Simulation summary

| crystal | space group | measured | method | volume [A^3/atom] |
|---|---|---|---|---|
| BaIr2P2 | P3_221 | BaIr2P2 (I4/mmm): volume = 19.58 Å³/atom (diffraction) | r2SCAN meta-GGA | 20 |